Pu3Pb (Pm-3m): calculated and measured properties

### Volume
| source | value | notes |
|---|---|---|
| r2SCAN meta-GGA | 27.92 Å³/atom | calculated |
| measured | 26.57 Å³/atom | diffraction |